Calculated properties

Formula, Symmetry, System, Functional, Remark, Result, experimental value
Ta2ZrN3, P63/mmc, on the lattice of Ta2NbN3, HSE06, -, calculated electronic band gap 0.0 eV, -
LaNi3Cu2, P6/mmm, -, r2SCAN, -, cell volume per atom 14 A^3/atom, -
hexagonal TaNiP, P-6m2, using the HfNiP cell parameters, r2SCAN, -, DOS within ~0.2 eV of EF 0.179 states/eV per atom; avg. Fermi velocity vF 3.386 10⁵ m/s; maximum spin magnetic moment on a single atom 0.000 Bohr magnetons; Drude plasma energy ħω_p averaged over directions 1.716 eV; Drude plasma energy ħω_p along the c axis 1.880 eV; ρ × λ (directional average) 62.55 10⁻¹⁶ Ω m², -
tetragonal CsCdTlF₄, I4mm, -, PBEsol, -, calculated lowest direct bandgap 4.286 eV, -
Bi2Te3-type In2Te3, R-3m, -2.4% uniaxial strain along [0001], HSE06+D3(BJ), -, cell volume per atom 29 A^3/atom, unstrained In2Te3 (F-43m): volume 35.18 Å³/atom (diffraction)
orthorhombic Cd₄ZnS₃Se₂, Imm2, -, WC, -, calculated lowest direct bandgap 0.597 eV, -
MnP-type NiSi, Pnma, -, LDA, doubtful: it includes the strain energy of another functional's geometry, E_form -0.6 eV atom⁻¹, formation enthalpy -0.445 eV/atom
rhombohedral CsRbH₂, R3m, -, PBEsol, -, lowest zone-centre optic mode frequency (negative when imaginary) 42.82 cm-1; mean high-frequency relative permittivity 3.178; mean long-wavelength refractive index 1.783; refractive index difference ne − no 0.036, -
trigonal CuAsS, P-3m1, using the CuAsSe cell parameters, r2SCAN, without LO-TO splitting, highest Γ-point phonon frequency 333 cm-1, -
monoclinic F, C2/m, at 1.5 GPa, optB86b-vdW, without LO-TO splitting, highest Γ-point phonon frequency 955 cm-1, -
triclinic ZnIn₂S₂TeSe, P1, -, optB86b-vdW, -, effective mass of electrons 0.14 mₑ, -
orthorhombic Ni₅Al₃, Cmmm, -, PBEsol, -, density 6.860 g/cm3; mean nearest-neighbour (NN) spacing 2.456 Å; a-axis lattice constant 5.235 Å; cell parameter along the b axis 10.39 Å; lattice parameter c 3.333 Å; Ni-site bond distance averaged over the first neighbor shell 2.596 Å, density 6.7 g/cm³
monoclinic MgCdZn₂Te₃S, Cm, -, PBEsol+D3(BJ), doubtful: it includes the strain energy of another functional's geometry, "energy of mixing ΔE_mix (reference states: MgCdZn₂S₄ and MgCdZn₂Te₄, both in space group Cm) 34.38 meV atom⁻¹", -
orthorhombic In₃Al₂As₂Sb₃, Imm2, -, PET-OMAD-S+D3(BJ) (machine-learned potential), -, cell volume per atom 29 A^3/atom, -
orthorhombic GeBr₂, P2₁2₁2₁, -, rVV10, without LO-TO splitting, highest Γ-point phonon frequency 159 cm-1, -
tetragonal Ag₂ZnSnS₄, I-4, at 4 GPa, PET-OMAD-S (machine-learned potential), -, lowest zone-centre optic mode frequency (negative when imaginary) 13.26 cm-1, -
Y3Mg2In, P4/mmm, -, r²SCAN+SOC, -, E_form -0.3 eV atom⁻¹, -
tetragonal AgCuAl, I4mm, -, PET-OMAD-S (machine-learned potential), -, elastic stiffness constant C11 121.0 GPa; elastic stiffness constant C12 121.1 GPa; elastic stiffness constant C13 103.8 GPa; elastic stiffness constant C33 154.9 GPa; elastic stiffness constant C44 72.76 GPa, -
tetragonal Ti₂Hg, I4/mmm, -, r2SCAN, -, density 9.089 g/cm3; mean nearest-neighbour (NN) spacing 2.851 Å; a-axis lattice constant 2.890 Å; lattice parameter c 12.96 Å; mean bond length between the Hg site and its 12 nearest neighbours 2.995 Å, -
tetragonal CaMgPH, P4/nmm, -, LDA+SOC, -, direction-averaged hole mass mh (harmonic mean) 0.841 mₑ; Hill shear modulus 34.74 GPa; Young's modulus (Voigt–Reuss–Hill average) 85.24 GPa; elastic stiffness constant C11 131.6 GPa; elastic stiffness constant C12 16.40 GPa, -
orthorhombic Y₂Zn₂NiPtGe₄, C222, -, r2SCAN, -, "DOS within ~0.4 eV of EF 0.219 states/eV per atom; max. Γ phonon freq. (computed cell) 275.8 cm-1; energy of mixing ΔE_mix (reference states: YZnNiGe₂ and YZnPtGe₂, both in space group I-4m2) -5.061 meV atom⁻¹", -
tetragonal InSc₂N₃, I-4m2, -, PBEsol, without LO-TO splitting, highest Γ-point phonon frequency 624 cm-1, -
tetragonal B₄PAsSb₂, I-42m, -, r2SCAN, -, a-axis lattice constant 4.946 Å; lattice parameter c 9.973 Å; density 5.344 g/cm3; mean nearest-neighbour (NN) spacing 2.078 Å; shortest bond length from Sb to its first coordination sphere 2.231 Å; longest Sb bond length in the first coordination shell 2.231 Å, -
rhombohedral VGaO₃, R-3, -, CHGNet 0.3.0 (machine-learned potential), doubtful: the cell is unstable against strain in DFT, Hill shear modulus 41.06 GPa; Young's modulus (Voigt–Reuss–Hill average) 113.5 GPa; elastic stiffness constant C11 232.9 GPa; elastic stiffness constant C12 144.5 GPa; elastic stiffness constant C13 121.7 GPa; elastic stiffness constant C33 215.9 GPa, -